| Compound | Space group | System | measured | Theory | Remark | Result |
|---|---|---|---|---|---|---|
| beta-Si3N4 | - | neutral interstitial H, 42-atom supercell | undoped Si3N4 (amorphous): band gap 5.0 eV (stoichiometric) | DFT-PBE | doubtful: the moment doesn't fit the electron count, so bands are partly filled on this k-mesh | calculated maximum gap around the Fermi energy 4.095 eV; calculated gap between the highest occupied and lowest unoccupied levels 0.000 eV |
| HfTiZr2O8 | #21 | - | - | HSE03 | - | calculated maximum gap around the Fermi energy 4.358 eV; calculated gap between the highest occupied and lowest unoccupied levels 4.358 eV |
| MgZn3S2Se2 | #38 | neutral S vacancy defect, 32-atom supercell | - | DFT-PBEsol | - | calculated maximum gap around the Fermi energy 1.838 eV; calculated gap between the highest occupied and lowest unoccupied levels 1.838 eV |
| SnSi3O8 | Cmmm | - | - | HSE06@PBE | - | calculated maximum gap around the Fermi energy 5.044 eV; calculated gap between the highest occupied and lowest unoccupied levels 5.044 eV |
| Sn3GeO8 | #71 | neutral Sn vacancy defect (site 1 of 2), 24-atom supercell | - | DFT-PBEsol | - | calculated maximum gap around the Fermi energy 1.062 eV; calculated gap between the highest occupied and lowest unoccupied levels 0.000 eV |
| GaVC2 | #8 | neutral C vacancy defect (site 5 of 10), 40-atom supercell | - | DFT-PBEsol | - | calculated maximum gap around the Fermi energy 0.231 eV; calculated gap between the highest occupied and lowest unoccupied levels 0.000 eV |
| Cd6ZnS7 | R3 | - | - | r2SCAN+rVV10 | - | calculated maximum gap around the Fermi energy 1.647 eV; calculated gap between the highest occupied and lowest unoccupied levels 1.647 eV |
| CsKHCl | #99 | Br-for-Cl substitution, 1 out of 8 | - | r2SCAN+D3(BJ) | - | calculated maximum gap around the Fermi energy 3.400 eV; calculated gap between the highest occupied and lowest unoccupied levels 3.400 eV |
| CdTe | P3m1 | neutral Cd vacancy, 36-atom cell | undoped CdTe (sphalerite, F-43m): band gap 1.5 eV (at Γ) | PBE0 | doubtful: the step to a band edge, which was taken from another method's bands, may not hold here | calculated maximum gap around the Fermi energy 1.373 eV; calculated gap between the highest occupied and lowest unoccupied levels 0.718 eV |
| GaAl2N3 | P3m1 | neutral N vacancy (site 4 of 6), 48-atom cell | GaAl2N3 (alloy, P63mc): band gap 4.87 eV (film, optical transmittance and reflectance) | DFT-PBE | doubtful | calculated maximum gap around the Fermi energy 2.373 eV |
| Sc2InN3 | #164 | O-for-N substitution (next to 3 In and 3 Sc), 1 out of 12 | - | DFT-PBE | - | calculated maximum gap around the Fermi energy 1.097 eV; calculated gap between the highest occupied and lowest unoccupied levels 0.000 eV |
| Hf2ZrTiO8 | #6 | neutral interstitial Ti, 24-atom supercell | - | DFT-PBEsol | - | calculated maximum gap around the Fermi energy 2.756 eV; calculated gap between the highest occupied and lowest unoccupied levels 0.284 eV |
| MgGe2Br6 | P-3m1 | Sb substituting for Ge, 1 in 8 | - | PBE0 | - | calculated maximum gap around the Fermi energy 2.508 eV; calculated gap between the highest occupied and lowest unoccupied levels 0.000 eV |
| HfZr3O8 | #38 | neutral O vacancy defect (site 3 of 6), 24-atom supercell | - | DFT-PBEsol | - | calculated maximum gap around the Fermi energy 2.814 eV; calculated gap between the highest occupied and lowest unoccupied levels 1.042 eV |
| GeSi2N4 | #6 | C-for-N substitution (site 4 of 8), 6.25% C-doped | - | DFT-PBEsol | - | calculated maximum gap around the Fermi energy 2.834 eV; calculated gap between the highest occupied and lowest unoccupied levels 0.412 eV |
| Y2Sc2InN5 | C2/m | - | - | HSE06+D3(BJ) | - | calculated maximum gap around the Fermi energy 1.760 eV; calculated gap between the highest occupied and lowest unoccupied levels 1.760 eV |